Calculated properties

Ni2CuAl3 (P3m1) was studied in MACE-MPA-0 (machine-learned potential), where its volume equals 13 Å³ per atom. Within DFT-LDA, Mg2PbCl6 (P-31m) is found to have a volume of 24 Å³ per atom. Within DFT (PBEsol), LiVRhTl (F-43m) is found to have a volume of 15 Å³ per atom. Within r2SCAN meta-GGA, Cu2Al5 (R-3m) ((0001) in-plane biaxial strain of +0.8%) is found to have a volume of 15 Å³ per atom. Within WC, Si2C3 (R3m) (at 2 GPa) is found to have a volume of 9 Å³ per atom. Within SevenNet-0 (machine-learned potential), Ru2Ir3Co (Amm2) (+1% [100] uniaxial strain) is found to have a volume of 14 Å³ per atom. ScPtAuAl (F-43m) was studied in HSE06 hybrid DFT, where its volume equals 17 Å³ per atom. Ge7C (Pmm2) ((010) in-plane biaxial strain of +1%) was studied in GFN1-xTB (tight binding), where its volume equals 21 Å³ per atom. Ti2Ru2In (P4/mbm) was studied in DFT (PBEsol), where its volume equals 16 Å³ per atom. VPt3 (P63/mmc) (ISPIN = 1) was studied in r2SCAN meta-GGA, where its volume equals 15 Å³ per atom. In experiments on VPt3 (Pm-3m), the volume is 14.49 Å³/atom (diffraction). Within MACE-MPA-0 (machine-learned potential), YFe2Ge2 (I4/mmm) (+1.5% biaxial strain in the (001) plane) is found to have a volume of 16 Å³ per atom. Within HISS, IrPt (I41/amd) is found to have a volume of 14 Å³ per atom. Within r2SCAN meta-GGA, LuHOSe (P21/m) is found to have a volume of 16 Å³ per atom. BaSr2MgBi2O (I4mm) was studied in r2SCAN meta-GGA, where its volume equals 33 Å³ per atom. PdZnIn4 (P4/mmm) was studied in DFT-LDA, where its volume equals 21 Å³ per atom. Within DFT (PBEsol), Mn4Fe2PtNi3 (P4mm) is found to have a volume of 11 Å³ per atom. PdAuGa2 (P4/mmm) was studied in HSE03, where its volume equals 16 Å³ per atom. In2Ga2STe5 (Cm) was studied in r2SCAN meta-GGA, where its volume equals 33 Å³ per atom. Within DFT (PBEsol), trilayer nickelate La4Ni3O8 (at 2 GPa) is found to have a volume of 13 Å³ per atom. In the lab, La4Ni3O8 (I4/mmm) at ambient pressure shows a volume of 13.72 Å³/atom (diffraction). Within DFT (PBEsol), CuAl2O4 (Fd-3m) is found to have a volume of 9 Å³ per atom. As measured, CuAl2O4 (Fd-3m) has a volume of 9.40 Å³/atom (diffraction). Within r2SCAN meta-GGA, half-Heusler YNiSb ((001) in-plane biaxial strain of -0.8%) is found to have a volume of 21 Å³ per atom. In experiments on unstrained YNiSb (F-43m), the volume is 20.96 Å³/atom (diffraction). Within r²SCAN+rVV10, SnPbSeTe (P4/nmm) is found to have a volume of 30 Å³ per atom. Ga5AlN4As2 (Cm) was studied in DFT-LDA, where its volume equals 14 Å³ per atom. Ca4BiTe2Br (I4/mmm) was studied in DFT (PBEsol), where its volume equals 31 Å³ per atom. SrMg3PbN4 (Cm) was studied in PET-OMat-S (machine-learned potential), where its volume equals 15 Å³ per atom. Ag2HgGeS4 (I-42m) was studied in SCAN, where its volume equals 23 Å³ per atom. Within DFT (PBEsol), In3Ga2P5 (P4/mmm) is found to have a volume of 20 Å³ per atom. Within r2SCAN meta-GGA, Zr5Ga2C3 (R-3m) is found to have a volume of 16 Å³ per atom. Within DFT (PBEsol), Tl2SiSTe2 (I4mm) is found to have a volume of 30 Å³ per atom. LN-type ZnTiO3 was studied in DFT (PBEsol), where its volume equals 10 Å³ per atom. Within r2SCAN meta-GGA, In3GaAs3P (Cm) is found to have a volume of 26 Å³ per atom. Within DFT (PBEsol), In3Ga2Sb5 (C2) is found to have a volume of 32 Å³ per atom.